Crystal & Symmetry & Case & Functional & Remark & Result & experimental value \\
\hline
Sn2S3Se & P3m1 & - & PBE+D3(BJ) & - & E$_f$ -0.2 eV per atom & - \\
SiGe & P63/mmc & - & SevenNet-l3i5 (machine-learned potential) & - & elastic modulus C$_{44}$ 36.78 GPa; polycrystalline Poisson's ratio ν (Hill average) 0.396; polycrystalline P-wave velocity 4.626 km s⁻¹; shear sound speed (polycrystalline) 1.916 km s⁻¹; Debye temperature from elastic constants 245.3 K & - \\
C2 N1 Ta1 Zr2 & No. 156 & on the lattice of HfZr2C2N & GGA-PBEsol & - & product of resistivity and electron mean free path along the c direction 14.64 10⁻¹⁶ Ω m² & - \\
Ge2 N4 Si1 & No. 11 & - & PBE+rVV10L & - & calculated lowest direct band-gap energy E$_{dir}$ 2.547 eV & - \\
Al2 As1 P1 & No. 156 & on the lattice of Ga2PAs & PBE0 & - & calculated lowest direct band-gap energy E$_{dir}$ 3.325 eV & - \\
Co2 Si6 Zr1 & No. 164 & - & PET-OMat-S (machine-learned potential) & without LO-TO splitting & ω$_{max}$(Γ) 399 cm^-1 & - \\
Pb2TiHfO6 & Amm2 & at 3 GPa & GGA-PBEsol & - & cell length a 3.999 Å; b lattice parameter 7.949 Å; lattice parameter c 8.141 Å; mass density 9.454 g/cm^3; average nearest-neighbor distance 2.042 Å; shortest bond length from O to its first coordination sphere 1.798 Å & - \\
3R-MoSSe & No. 160 & -1% uniaxial strain along [11-20] & GFN1-xTB (tight binding) & doubtful & effective mass of electrons 0.90 m_e & - \\
SrSnO3 & Imma & - & HSE06@PBE & - & calculated band gap 3.1 eV & SrSnO3 (orthorhombic perovskite, Pnma): band gap 4.27 eV (indirect) \\
Zn3S2Se & P3m1 & +1.5% biaxial strain in the (0001) plane & GGA-PBE & - & hole conductivity effective mass (directional harmonic mean) 0.371 m_e; strain energy E$_s$ 3.752 meV per atom; mean in-plane stress (negative in compression) 1.905 GPa & - \\
Al1 Hg1 In1 Se2 Te2 & No. 5 & - & HSE06@PBE & - & calculated band gap 1.4 eV & - \\
Co1 Mn2 Pt1 & No. 123 & on the lattice of Mn2CoNi & LDA & - & D(E) averaged from about 0.2 eV below to about 0.2 eV above E$_F$ 1.508 states/eV per atom; average Fermi velocity 2.239 10⁵ m/s; spin polarization near the Fermi level -5.96 %; max. atomic spin moment m$_s$ 2.394 Bohr magnetons & - \\
Re1 Se4 W1 & - & 2D slab & MS2 & - & D(E) averaged from about 0.2 eV below to about 0.2 eV above E$_F$ 0.409 states/eV per atom & - \\
LuYO3 & P3m1 & -1% uniaxial strain along [11-20] & GGA-PBE & - & strain energy E$_s$ 0.241 meV per atom; uniaxial stress (+ tensile, − compressive) -0.559 GPa & - \\
Mn1 Si1 Zr1 & No. 62 & spins ferromagnetic & GGA-PBEsol & - & D(E) averaged from about 0.4 eV below to about 0.4 eV above E$_F$ 0.754 states/eV per atom; spin polarization near the Fermi level 12.34 %; max. atomic spin moment m$_s$ 1.658 Bohr magnetons & - \\
Al2 Hf1 O6 Sn1 & No. 123 & at 2 GPa & GGA-PBE & - & volume change -1.005 % & - \\
Ge2 Pb1 Te3 & No. 164 & +1% biaxial strain in the (0001) plane & PET-MAD-S 1.6 (machine-learned potential) & - & volume 30 Å3/atom & - \\
Ba2TeO5 & C2/c & - & PW91 & doubtful: it includes the strain energy of another functional's geometry & E$_f$ -2.1 eV per atom & - \\
β-tungsten diphosphide & - & +2.4% biaxial strain in the (001) plane & PET-MAD-S 1.6 (machine-learned potential) & - & volume 15 Å3/atom & unstrained WP2 (Cmc21): volume 14.64 Å³/atom (diffraction) \\
SrEu3O4 & Pm-3m & - & r²SCAN & - & calculated band gap 0.0 eV & - \\
S2 Se1 Te1 Zn4 & No. 156 & - & PET-OMat-S (machine-learned potential) & - & elastic modulus C$_{44}$ 21.66 GPa; polycrystalline Poisson's ratio ν (Hill average) 0.297; polycrystalline P-wave velocity 4.376 km s⁻¹; shear sound speed (polycrystalline) 2.352 km s⁻¹; Debye temperature from elastic constants 273.6 K & - \\
AuCdSn2 & P-6m2 & -1.2% uniaxial strain along [11-20] & optB88-vdW & - & D(E) averaged from about 0.2 eV below to about 0.2 eV above E$_F$ 0.477 states/eV per atom & - \\
Al3 In1 O8 Zn2 & No. 8 & -3% biaxial strain in the (010) plane & GGA-PBE & - & cell length a 16.73 Å; b lattice parameter 3.281 Å; lattice parameter c 5.377 Å; mass density 5.148 g/cm^3; average nearest-neighbor distance 1.898 Å; shortest bond length from Al to its first coordination sphere 1.819 Å & - \\
Ge1 Ni2 Si1 & No. 123 & - & GGA-PBE & - & volume 13 Å3/atom & - \\
Mo2 Nb1 Se8 W1 & No. 25 & - & PBE+D3(BJ) & doubtful & D(E) averaged from about 0.4 eV below to about 0.4 eV above E$_F$ 0.262 states/eV per atom & - \\
Br2 Ca6 Cl1 P3 & No. 157 & - & vdW-DF2 & - & calculated band gap 2.1 eV & - \\
Fe4 In2 Nb1 Ta1 & No. 166 & -1.2% biaxial strain in the (0001) plane & GGA-PBE & - & cell length a 4.277 Å; lattice parameter c 21.40 Å; mass density 10.68 g/cm^3; average nearest-neighbor distance 2.624 Å; shortest bond length from Ta to its first coordination sphere 2.621 Å; maximum first-shell bond length around tantalum 2.679 Å & - \\
MoNi3 & Pmmn & +2.25% shear strain between [010] and [001] & GGA-PBEsol & - & average nearest-neighbor distance 2.473 Å; shortest bond length from Ni to its first coordination sphere 2.468 Å; maximum first-shell bond length around nickel 2.574 Å & - \\
Sc2Mn2N3Cl3 & P-6m2 & - & PET-OMat-S (machine-learned potential) & - & shear modulus (VRH average) 21.73 GPa; polycrystalline Young's modulus (Hill) 57.18 GPa; elastic modulus C$_{11}$ 142.4 GPa; elastic modulus C$_{12}$ 85.49 GPa; elastic modulus C$_{13}$ 18.55 GPa; elastic modulus C$_{33}$ 45.22 GPa & - \\
Ta1 W1 & No. 65 & - & PET-OMat-S (machine-learned potential) & - & volume 17 Å3/atom & - \\
Ge1 N4 Si2 & No. 6 & -1.5% biaxial strain in the (010) plane & AM05 & - & calculated band gap 3.5 eV & - \\
TaNbO5 & P21/m & +2.4% biaxial strain in the (001) plane & GGA-PBEsol & - & volume 14 Å3/atom & - \\